When orthorhombic Cs₂MnS₂ (space group Ibam) (+2% uniaxial strain along [001]) is calculated with PBE, the longest S–X distance (X = first-shell neighbor) is 2.462 Å and the avg. transverse strain ε_T is -0.588 %. When orthorhombic FePtPdNi (space group Pmmm) is calculated with PBE, the V/N is 13.6 Å^3/atom. We ran r²SCAN on Pt (space group Fm-3m) and found that its V/N is 15.4 Å^3/atom. When Pt (Fm-3m) is measured, the volume is 15.09 Å³/atom (diffraction). When trigonal WMoS₂Se₂ (space group P3m1) (+2.4% biaxial strain in the (0001) plane, other dimensions held) is calculated with TASK, the theoretical minimum direct band gap is 1.344 eV. When WMoS2Se2 (alloy, P63/mmc) is measured, the optical gap is 1.74 eV (nanostructure, UV-Vis absorbance). We ran PBE+U on cubic SrTiO₃ (space group Pm3̄m) and found that its theoretical VBM–CBM gap is 1.85 eV. In experiments on it, the band gap is 3.2 eV (powder, photoelectrochemical photocurrent spectrum). When trigonal S₂MoO₉ (space group P3̄m1) is calculated with MACE-MPA-0 (machine-learned potential) (remark: without LO-TO splitting), the highest Γ-point phonon frequency is 914 cm-1. When EuTiO3 (space group Pm-3m) (+1.2% biaxial strain in the (110) plane) is calculated with PBEsol, the highest spin moment of any atom is 6.494 μ_B, the E(ε) − E(0) is 3.390 meV/atom and the average in-plane stress (tensile positive) is 4.099 GPa. When trigonal ordered Ge₀.₆₂₅Si₀.₃₇₅ (space group P3m1) (+2% biaxial strain in the (0001) plane) is calculated with HSE06 (remark: doubtful: the step to a band edge, which was taken from another method's bands, may not hold here), the theoretical minimum direct band gap is 0.561 eV. When cubic LaAlO₃ (+3% uniaxial strain along [110], other dimensions held) is calculated with PBE, the electron effective mass is 0.58 m₀. When D022 NbAl3 (space group I4/mmm) (+2.25% biaxial strain in the (001) plane) is calculated with LDA, the V/N is 15.9 Å^3/atom. When tetragonal MnFe₃ (space group P4/mmm) is calculated with MEAM (force field), the V/N is 11.8 Å^3/atom. When rhombohedral MgCdSn₂O₆ (space group R3) is calculated with PBEsol (remark: doubtful: it includes the strain energy of another functional's geometry), the E_f is -1.83 eV/atom. When rhombohedral Ag₂CdMnCl₆ (space group R3) is calculated with PBE, the electron effective mass is 0.30 m₀. We ran LDA on La2CoO4 (space group I4/mmm) and found that its DOS within ~0.2 eV of E_F is 0.394 states/eV per atom, its electron spin polarization in an energy window around E_F is -70.56 % and its highest spin moment of any atom is 1.326 μ_B. Experiment gives La2CoO4 (Cmce) an ordered moment of 2.9 μB (for Co). We ran PBE on rhombohedral TiOF (space group R3̄m) and found that its theoretical VBM–CBM gap is 0.00 eV. When monoclinic RuNi₃Si₈ (space group C2/m) (at 4.5 GPa) is calculated with PBEsol, the V/N is 13.1 Å^3/atom. We ran PW91 on cubic Na₂Te (space group Fm3̄m) (+2.4% uniaxial strain along [111]) and found that its V/N is 33.2 Å^3/atom. In experiments on unstrained Na2Te (Fm-3m), the volume is 32.42 Å³/atom (diffraction). We ran SevenNet-l3i5 (machine-learned potential) on rhombohedral Hf₂Ta₃C₅ (space group R3̄m) and found that its lowest zone-center optical phonon frequency (negative if imaginary) is 66.94 cm-1. When B1 MgO is calculated with LDA, the Voigt–Reuss–Hill shear modulus is 136.6 GPa, the Young's modulus E in the Hill approximation is 324.4 GPa, the C11 is 327.4 GPa, the C12 is 95.67 GPa and the C44 is 152.5 GPa. Measurements on it find a shear modulus of 129.4 GPa (periclase, 298 K, Voigt-Reuss-Hill average), a Young's modulus of 310 GPa (NaCl type, polycrystal), a C11 of 293 GPa (single crystal), a C12 of 95.4 GPa (single crystal, 298 K, adiabatic) and a C44 of 151.4 GPa (NaCl type, single crystal). When orthorhombic Ba₂SrTi₃O₉ (space group Cmmm) (-2.25% uniaxial strain along [001]) is calculated with MACE-MPA-0+D3(BJ) (machine-learned potential), the V/N is 12.5 Å^3/atom. When trigonal ordered Cd₀.₅Hg₀.₅Se (space group P3m1) is calculated with optB88-vdW, the V/N is 30.6 Å^3/atom. When monoclinic InNbS₂Se₂ (space group Pm) is calculated with PBE+D3(BJ), the DOS within ~0.2 eV of E_F is 0.258 states/eV per atom. When rhombohedral YTaAg₂Cu₈ (space group R3m) (+2% biaxial strain in the (0001) plane) is calculated with PBE, the V/N is 14.9 Å^3/atom. When orthorhombic BaSrRu₂O₆ (space group Amm2) (+2.4% uniaxial strain along [100], other dimensions held) is calculated with PBEsol, the average nearest-neighbour interatomic distance is 2.127 Å, the shortest Sr–neighbor distance in the first coordination shell is 2.552 Å and the longest Sr–X distance (X = first-shell neighbor) is 2.634 Å.